Calculations on FeRh4ZnPb2 [P4/mmm, no. 123] with rVV10 yield a C13 of 129.9 GPa, a C33 of 180.3 GPa, a C44 of 47.09 GPa, a largest atomic spin magnetic moment of 3.165 Bohr magnetons, a MAE per atom (> 0 for easy axis) of -0.123 meV/atom and a magnetocrystalline anisotropy constant K (K > 0 for an easy axis) of -1.192 MJ/m³.

With hybrid DFT (HSE06), we obtain for Pd3Co4Ru [Cm] (remark: doubtful: it includes the strain energy of another functional's geometry) a formation energy of -0.1 eV atom⁻¹.

Calculations on SnPbSeTe [P4/nmm, no. 129] (-1.5% (001) biaxial strain) with TASK yield a strong-absorption onset (α = 10 μm⁻¹) of 1.090 eV, a reflectivity at 589 nm of 53.62 %, a refractive index at 193 nm of 0.841 and an imaginary part of the refractive index at 193 nm of 1.563.

Calculations on MnFe2Co4Pt2 [P3m1, no. 156] with PET-OMat-S (machine-learned potential) yield a bulk modulus B of 160 GPa.

With rSCAN, we obtain for B2 NiAl [Pm-3m, no. 221] a N(E) within ~0.2 eV of EF of 0.404 states/eV per atom and a mean Fermi speed of 7.511 10⁵ m/s.

With WC, we obtain for PtAgCuAl [Pmmm, no. 47] (strained +1.5% in shear between [010] and [100]) a calculated Eg of 0.0 eV.

With DFT (PBEsol), we obtain for CaTiF6 [Fm-3m, no. 225] (-1% (001) biaxial strain) (remark: doubtful) a direction-averaged hole mass mh (harmonic mean) of 4.474 m_e.

With MACE-MPA-0 (machine-learned potential), we obtain for Sc3AlSe3S3 [R3, no. 146] (remark: without LO-TO splitting) a highest phonon wavenumber at q = 0 (without LO–TO splitting) of 295 cm-1.

Calculations on C5H10N10S2 [P-1, no. 2] with r2SCAN+D3(BJ) (remark: doubtful: two programs disagree under rVV10) yield a mean atomic volume of 12 Å3/atom.

With DFT (PBEsol), we obtain for InAl3As2P2 [Pm, no. 6] (remark: doubtful) an electron effective mass m* of 0.33 m_e.

Calculations on LaSb [P6_3/mmc, no. 194] with RPA@r2SCAN yield a formation energy of -1.1 eV atom⁻¹. As measured, LaSb (Fm-3m) has a formation enthalpy of -261.1 kJ/mol (300 K, direct-reaction isoperibol calorimetry).

Calculations on Ag7Al [Fmmm] with SevenNet-0 (machine-learned potential) yield a formation energy of 0.0 eV atom⁻¹.

With rVV10, we obtain for C8H6O4 [P-1] (at 4 GPa) a mean atomic volume of 8 Å3/atom. In experiments on C8H6O4 (P-1) at ambient pressure, the volume is 9.85 Å³/atom (298 K, diffraction).

With hybrid DFT (HSE06), we obtain for monoclinic CoGe a formation energy of 0.1 eV atom⁻¹.

Calculations on Cs4MgCdGe2 [C2/m, no. 12] (same cell size and shape as Cs4MgCdPb2) with DFT (PBEsol) yield a Hill shear modulus of 2.82 GPa, an E_VRH of 7.25 GPa, a Hill-averaged Poisson ratio of 0.288, a speed of sound (longitudinal, polycrystalline) of 1.602 km s⁻¹, a shear sound speed (polycrystalline) of 0.874 km s⁻¹ and a Debye temperature from elastic constants of 81.11 K.

Calculations on NaRuBiSbO6 [R3] with optPBE-vdW yield a magnetic moment per atom of 0.1 μB/atom.